Computed values

HSE predicts that SnSi7 in Cm has a calculated Eg^dir of 1.048 eV.

r2SCAN0 gives HfSn3S3Se5 in Pm (remark: doubtful: the step to a band edge, which was taken from another method's bands, may not hold here) a calculated Eg^dir of 1.649 eV.

HSEsol predicts that SiGe in Pm (-1% uniaxial deformation along [001]) has a calculated Eg^dir of 0.969 eV.

Measurements on Sb4S3Se3 (alloy, Pnma) find a band gap of 1.33 eV (nanostructure, optical absorption). LDA predicts that Sb4S3Se3 in Pm (+1% uniaxial deformation along [010]) has a calculated Eg^dir of 0.857 eV.

HSE predicts that Hf2N2S in P-3m1 has a calculated Eg^dir of 2.798 eV.

r²SCAN gives MoSSe in P-6m2 a calculated Eg^dir of 0.936 eV.

When K0.5Bi0.5TiO3 (alloy, P4mm) is measured, the optical gap is 3.01 eV (ceramic, direct, (αhν)^2 plot, UV-visible Tauc plot). GW (G₀W₀@PBEsol) predicts that KBiTi2O6 in P4/mmm has a calculated Eg^dir of 3.672 eV.

PBE0 predicts that MgCdTe2 in I-42d (+3% uniaxial strain along [001]) has a calculated Eg^dir of 2.963 eV.

When Al3GaO6 (alloy, R-3c) is measured, the band gap is 7.88 eV (film, XPS energy-loss onset). GGA-PBEsol gives Al3GaO6 in R-3 (-2% biaxial strain in the (0001) plane) a calculated Eg^dir of 5.173 eV.

GGA-PBEsol gives TaNbV2O10 in Pm (-1.2% biaxial strain in the (100) plane) a calculated Eg^dir of 2.029 eV.

GGA-PBE gives RbLaTiO4 in I4mm (-2.4% biaxial strain parallel to (100), zero out-of-plane strain) a calculated Eg^dir of 2.636 eV.

GGA-PBEsol gives Pb3LaTa3O12 in R3m ([0001] axis strained by +2%, remaining dimensions unchanged) a calculated Eg^dir of 2.956 eV.

Experimentally, unstrained Nb2O5 (orthorhombic, Pbam) has a band gap of 3.5 eV. PW91 gives R-Nb2O5 (-1% uniaxial deformation along [100]) a calculated Eg^dir of 2.741 eV.

HSE06@PBE gives GaAlAs2 in P3m1 (+1% (0001) biaxial strain) a calculated Eg^dir of 1.283 eV.

GGA-PBE gives AuAlHf2O6 in Pmm2 (under 5 GPa pressure) a calculated Eg^dir of 0.798 eV.

GGA-PBE gives InGa3P4 in R3m (+2.4% (11-20) biaxial strain) a calculated Eg^dir of 0.663 eV.